ZnSnAs2 (R3m) by r2SCAN+SOC → V/N 25.3 Å3/atom [lab value: ZnSnAs2 (I-42d): volume 25.04 Å³/atom (diffraction)]
alpha-FeSi2 by r2SCAN → V/N 12.2 Å3/atom [lab value: volume 12.88 Å³/atom (diffraction)]
Mg4TeO7 (R3) by rMS-RPBEl → V/N 12.8 Å3/atom
sodium gallium oxide (NaGaO2) (R3m) by vdW-DF2 → V/N 11.5 Å3/atom [lab value: NaGaO2 (Pna21): volume 13.12 Å³/atom (diffraction)]
ZrGaAl2 intermetallic (I4/mmm), external pressure of 20 GPa by vdW-DF3-opt1 → V/N 15.1 Å3/atom
yttrium hafnium nitride (Y2HfN3) (I4/mmm) by rMS-RPBEl → V/N 13.6 Å3/atom
Ag2Al5 intermetallic (C2/m) by HISS → V/N 16.8 Å3/atom
barium mercury oxide (Ba2HgO3) (R-3m) by PET-OMat-S+D3(BJ) (machine-learned potential) → V/N 23.1 Å3/atom